Computed values

GGA-PBE run on rhombohedral P3 Sn1 in R-3m, No. 166, uniaxially strained by +4.5% along [0001] finished: mean atomic volume = 22.2 Å³ per atom; vs experiment: unstrained P3 Sn1 (R-3m): volume = 20.65 Å³/atom (diffraction)
GGA-PBEsol run on orthorhombic Fe1 Mn1 Ni1 Pt1 in Pmmm, No. 47, biaxially strained by -1% in the (100) plane (remark: not the ground state) finished: DOS near EF (about ±0.2 eV) = 1.152 states/eV per atom, spin polarization near EF = 25.92 %, largest single-site spin moment (m_max) = 2.633 Bohr magnetons, ΔE vs. the undeformed cell = 2.269 meV per atom, mean in-plane stress (negative in compression) = -2.936 GPa
r²SCAN run on triclinic Cs3 Fe1 O3 Rb1 in P-1, No. 2 finished: net magnetic moment μ = 0.50 Bohr magnetons per atom
optB88-vdW run on rock-salt HfN in Fm-3m, -1.2% biaxial strain in the (001) plane finished: lowest Γ-point phonon frequency excluding acoustic modes (imaginary reported as negative) = 479.7 cm⁻¹
GGA-PBEsol run on BaAl2HfO6 in P4/mmm finished: mean atomic volume = 10.3 Å³ per atom
PET-OMat-S (machine-learned potential) run on tetragonal Ca1 Li2 Rb1 Se4 in I4mm, No. 107 finished: single-crystal elastic constant C44 = 12.70 GPa
GGA-PBE run on rhombohedral Ca1 O8 Pt3 Sr1 in R3m, No. 160, uniaxially strained by -2.4% along [11-20] (remark: doubtful) finished: average electron effective mass = 1.46 m_0
PET-OMat-S (machine-learned potential) run on CrNbCN in R3m (remark: without LO-TO splitting) finished: highest phonon wavenumber at q = 0 (without LO–TO splitting) = 644 cm⁻¹
GGA-PBEsol run on fluorite HfO2 finished: transverse sound velocity vt of the polycrystalline aggregate = 3.265 km/s, Debye temperature ΘD from the average sound velocity = 493.4 K; vs experiment: HfO2 (P21/c): Debye temperature = 484 K (polycrystal, from elastic constants, from sonic-resonance elastic moduli)
GGA-PBE run on magnesite (MgCO3), ε = +3.6% along [11-20], all other strain components zero finished: lowest Γ-point phonon frequency excluding acoustic modes (imaginary reported as negative) = 183.3 cm⁻¹, average ε∞ = 2.731, long-wavelength refractive index n∞ averaged over polarisation directions = 1.653; vs experiment: unstrained MgCO3 (magnesite, R-3c): refractive index = 1.65 (at 589 nm, mean of the principal indices)
GFN1-xTB (tight binding) run on Ni8GeSi7 in Pm, +1.5% uniaxial strain along [100] (remark: doubtful: it relaxed to a cell whose proportions differ from the given one's by over 8%) finished: mean atomic volume = 13.8 Å³ per atom
r2SCAN+rVV10 run on vacancy-ordered double perovskite K2PtBr6 (remark: doubtful) finished: hole effective mass mh* harmonically averaged over directions = 1.218 m_0